{"formula": "W2NiBe2Si", "sg": "C2/m, monoclinic", "xc": "DFT (r2SCAN)", "modulus of elasticity in shear [GPa]": 183, "modulus of elasticity [GPa]": 445}
{"formula": "LiMnB4", "sg": "P6/mmm, hexagonal", "xc": "DFT (r2SCAN)", "modulus of elasticity in shear [GPa]": 111, "modulus of elasticity [GPa]": 263}
{"formula": "CdInIrS4", "sg": "Imma, orthorhombic", "xc": "DFT (r2SCAN)", "modulus of elasticity in shear [GPa]": 34, "modulus of elasticity [GPa]": 91}
{"formula": "CrB2", "sg": "P63/mmc", "case": "no spin", "xc": "DFT (r2SCAN)", "modulus of elasticity in shear [GPa]": 235, "modulus of elasticity [GPa]": 550, "experimental value": "CrB2 (P6/mmm): shear modulus 175 GPa (single crystal, 300 K, rectangular parallelepiped resonance), Young's modulus 540 GPa"}
{"formula": "Rb3Mg2PbBi3", "sg": "P2/c", "xc": "r2SCAN+rVV10", "modulus of elasticity in shear [GPa]": 8, "modulus of elasticity [GPa]": 21.2}
{"formula": "VFe2Co", "sg": "Fm-3m, cubic", "xc": "DFT (r2SCAN)", "modulus of elasticity in shear [GPa]": 102, "modulus of elasticity [GPa]": 253}
{"formula": "TaFe3B2", "sg": "P6/mmm", "case": "no spin", "xc": "DFT (PBE)", "modulus of elasticity in shear [GPa]": 149, "modulus of elasticity [GPa]": 380}
{"formula": "AuMo3S6", "sg": "P-6m2, hexagonal", "xc": "r2SCAN+rVV10", "modulus of elasticity in shear [GPa]": 40, "modulus of elasticity [GPa]": 100}
{"formula": "Al(OH)F2", "sg": "C2/m", "xc": "DFT (r2SCAN)", "modulus of elasticity in shear [GPa]": 42, "modulus of elasticity [GPa]": 103}
{"formula": "CuZnI3", "sg": "Cm, monoclinic", "xc": "r2SCAN+rVV10", "modulus of elasticity in shear [GPa]": 12, "modulus of elasticity [GPa]": 30}
{"formula": "CsPtAlO4", "sg": "Pmmn, orthorhombic", "xc": "r2SCAN+rVV10", "modulus of elasticity in shear [GPa]": 34, "modulus of elasticity [GPa]": 90}
{"formula": "CaAuZn", "sg": "Pnma, orthorhombic", "xc": "DFT (r2SCAN)", "modulus of elasticity in shear [GPa]": 17, "modulus of elasticity [GPa]": 46}
{"formula": "ScW4B5", "sg": "Cmcm, orthorhombic", "xc": "DFT (r2SCAN)", "modulus of elasticity in shear [GPa]": 205, "modulus of elasticity [GPa]": 503}
{"formula": "LaCo2Ni2B4", "sg": "P-4, tetragonal", "xc": "DFT (r2SCAN)", "modulus of elasticity in shear [GPa]": 84.8, "modulus of elasticity [GPa]": 221}
{"formula": "ScCo2B2", "sg": "I4/mmm, tetragonal", "xc": "DFT (r2SCAN)", "modulus of elasticity in shear [GPa]": 139, "modulus of elasticity [GPa]": 334}
{"formula": "α-PbO", "xc": "r2SCAN+rVV10", "modulus of elasticity in shear [GPa]": 14, "modulus of elasticity [GPa]": 36}